Computed values

Al4Sb3As (space group P21) by r²SCAN+D4 → ΔHf -0.18 eV atom⁻¹
Bi2Pd (space group I4/mmm) by r²SCAN-L → density of states N(E) averaged over approximately EF ± 0.2 eV 0.449 states/eV per atom, mean carrier speed at the Fermi energy 8.000 10⁵ m/s
HfSn2O6 (space group P-31m), -1.2% uniaxial strain along [0001] by r2SCAN → lowest optical phonon frequency at Γ (imaginary shown as negative) 103.5 cm^-1, mean electronic dielectric constant ε∞ 4.215, n∞ (orientational average) 2.053, birefringence Δn (ne − no) -0.081
Mg6TlGaN (space group F-43m) by PBEsol → V/N 18.4 Å^3/atom
RuP4 (space group C222_1) by PBEsol → transverse acoustic velocity vT in polycrystalline form 4.758 km s⁻¹, Debye temperature (elastic) 632.4 K
Mn3Ge (space group P6_3/mmc) by PBEsol (remark: without LO-TO splitting) → top zone-centre optical mode 312 cm^-1
WIn2SbO8 (space group Cmmm) by PBEsol → bulk modulus K 163 GPa
Mg2Cd3Te5 (space group I-4m2), +2.4% uniaxial strain along [100], other dimensions held by PBEsol → strain energy per atom 3.607 meV/atom, uniaxial stress (+ tensile, − compressive) 1.403 GPa
Ir5Ru (space group P4/mmm) by rSCAN → density of states N(E) averaged over approximately EF ± 0.2 eV 0.909 states/eV per atom
LiNbSe3 (space group R3c) by PBEsol → ΔHf -0.76 eV atom⁻¹
Mg5ZnO6 (space group R32), (0001) in-plane biaxial strain of -0.5% by HSE06 → calculated smallest valence-to-conduction band gap at the same k-point 4.511 eV
Cd2MnS3 (space group P63mc) by HLE17 (remark: not the ground state) → maximum spin magnetic moment on a single atom 4.550 μ_B
SiTe2 (space group Ibam) by r²SCAN+D3(BJ) (remark: without LO-TO splitting) → top zone-centre optical mode 413 cm^-1
BaNiZnF6 (space group P312) by PBEsol+U → maximum spin magnetic moment on a single atom 1.777 μ_B
LiSc2TaO6 (space group R3), biaxially strained by +2.25% in the (0001) plane, cell otherwise fixed by PBEsol → calculated smallest valence-to-conduction band gap at the same k-point 4.205 eV
C40 CrSi2, (0001) in-plane biaxial strain of -1% by r2SCAN → V/N 11.4 Å^3/atom [lab value: unstrained CrSi2 (P6422): volume 12.02 Å³/atom (diffraction)]
Nb2Ga (space group I4/mmm) by WC → calculated VBM–CBM gap 0.00 eV
Ba2LaNbO6 (space group C2/m) by r2SCAN → lowest optical phonon frequency at Γ (imaginary shown as negative) 64.26 cm^-1, mean electronic dielectric constant ε∞ 4.489, n∞ (orientational average) 2.119
BaSr3Hf4O12 (space group P4/mmm) by MVS → electron effective mass 0.49 m0
Ag2CdGeO4 (space group I-4) by r2SCAN → theoretical density 6.415 g cm⁻³, ⟨dNN⟩ 1.964 angstrom, cell length a 5.102 angstrom, unit-cell parameter c 9.243 angstrom, average O-site bond length (4 nearest neighbors) 2.166 angstrom
MgCdZn2Se4 (space group P3m1) by PBEsol → lowest optical phonon frequency at Γ (imaginary shown as negative) 32.32 cm^-1
ZrMn2Ti3Nb3Au3 (space group Cmm2) by PET-OMat-S (machine-learned potential) → bulk modulus K 126 GPa
RbCdIrH6 (space group F-43m) by r2SCAN → electron effective mass 1.04 m0
BaMgS2 (space group Pmmn) by r²SCAN+SOC → V/N 25.5 Å^3/atom